Computed values

BHMg2O4 (P21, monoclinic)
functional: a learned potential, on a structure that the potential relaxed and DFT didn't
MLIP-relaxed volume (no DFT relaxation): 12.47 A^3/atom
formation energy from a machine-learning potential on its own relaxed structure without DFT relaxation: -2.632 eV/atom
MLIP energy above competing phases (MLIP-relaxed structure, no DFT relaxation): 65 meV per atom

Al4LaNiSi2Y (I4mm, tetragonal)
functional: a learned potential, on a structure that the potential relaxed and DFT didn't
MLIP-relaxed volume (no DFT relaxation): 18.60 A^3/atom
formation energy from a machine-learning potential on its own relaxed structure without DFT relaxation: -0.621 eV/atom
MLIP energy above competing phases (MLIP-relaxed structure, no DFT relaxation): 36 meV per atom

AsHgNa (Pnma, orthorhombic)
functional: a learned potential, on a structure that the potential relaxed and DFT didn't
MLIP-relaxed volume (no DFT relaxation): 24.00 A^3/atom
formation energy from a machine-learning potential on its own relaxed structure without DFT relaxation: -0.251 eV/atom
MLIP energy above competing phases (MLIP-relaxed structure, no DFT relaxation): 61 meV per atom

BHMnO4 (Cc, monoclinic)
functional: a learned potential, on a structure that the potential relaxed and DFT didn't
MLIP-relaxed volume (no DFT relaxation): 7.64 A^3/atom
formation energy from a machine-learning potential on its own relaxed structure without DFT relaxation: -1.867 eV/atom
MLIP energy above competing phases (MLIP-relaxed structure, no DFT relaxation): 131 meV per atom

B2As (C2/m)
functional: a learned potential, on a structure that the potential relaxed and DFT didn't
MLIP-relaxed volume (no DFT relaxation): 12.56 A^3/atom
formation energy from a machine-learning potential on its own relaxed structure without DFT relaxation: -0.140 eV/atom
MLIP energy above competing phases (MLIP-relaxed structure, no DFT relaxation): 37 meV per atom

zinc arsenide (Aea2, orthorhombic)
functional: a learned potential, on a structure that the potential relaxed and DFT didn't
MLIP-relaxed volume (no DFT relaxation): 20.51 A^3/atom
formation energy from a machine-learning potential on its own relaxed structure without DFT relaxation: -0.212 eV/atom
MLIP energy above competing phases (MLIP-relaxed structure, no DFT relaxation): 8 meV per atom
measured: Zn3As2 (Pn-3m): volume = 19.61 Å³/atom (diffraction); Zn3As2 (phase not stated): formation enthalpy = -133.9 kJ/mol (298 K)

Ni6Pd9Te2 (I4mm, tetragonal)
functional: a learned potential, on a structure that the potential relaxed and DFT didn't
MLIP-relaxed volume (no DFT relaxation): 15.05 A^3/atom
formation energy from a machine-learning potential on its own relaxed structure without DFT relaxation: -0.102 eV/atom
MLIP energy above competing phases (MLIP-relaxed structure, no DFT relaxation): 68 meV per atom

Cu3PdSbSe5 (Pc, monoclinic)
functional: a learned potential, on a structure that the potential relaxed and DFT didn't
MLIP-relaxed volume (no DFT relaxation): 19.39 A^3/atom
formation energy from a machine-learning potential on its own relaxed structure without DFT relaxation: -0.222 eV/atom
MLIP energy above competing phases (MLIP-relaxed structure, no DFT relaxation): 65 meV per atom